First-principles data

Compound, Space group, System, Method, Remark, Result, experiment
Bi3Ca5, P63/mcm, "neutral point defect V(Bi), 32-atom simulation cell", HSE06 hybrid DFT, -, density of states within about 0.4 eV of the Fermi level 0.253 states/eV per atom, -
MnPt4Ni5, P4/m, "(110) surface, 8.4 Å film", vdW-DF-cx, -, density of states within about 0.2 eV of the Fermi level 1.671 states/eV per atom; largest spin moment on one atom 3.447 μB, -
BaAl2O4 (barium aluminum oxide), P6322, "point defect As(O) (5-fold site), doped with 3.12% arsenic", HSE06 hybrid DFT, -, theoretical widest gap near the Fermi level 2.456 eV; theoretical gap between filled and empty levels 1.653 eV; net spin moment of the cell 1 μB; largest spin moment on one atom 0.438 μB, "BaAl2O4 (P63): optical gap 6.5 eV (roughly, at 10 K, by ultraviolet excitation spectroscopy, on a powder)"
Al15Co4Mn12Ge, I4mm, -, PBEsol+DMFT, -, largest lasting moment of a d shell in the paramagnet 2.613 μB; largest instantaneous moment of a d shell 3.005 μB, -
CuSi2P3, Cm, -, SevenNet-l3i5 (machine-learned potential), -, shear modulus (Hill average) 38.13 GPa; Young's modulus (Hill average) 99.97 GPa; Poisson's ratio (Hill average) 0.311; longitudinal speed of sound in a polycrystal 6.491 km/s; transverse speed of sound in a polycrystal 3.400 km/s; elastic Debye temperature 433.3 K, -
ordered In0.75Al0.25Sb, Cm, "point defect Bi(Sb) (site 6 of 8), 1/16 substitution", HSE06 hybrid DFT, doubtful: it includes the strain energy of another functional's geometry, substitution energy 0.4 eV, -
Ag5ZrSc4, P4/mmm, -, MACE-MPA-0 (machine-learned potential), -, volume 20 Å³/atom, -
ZnCs2S2, Ibam, "neutral point defect O(i), 30-atom simulation cell, with respect to the elemental phases", r2SCAN meta-GGA, -, defect formation energy -0.9 eV, -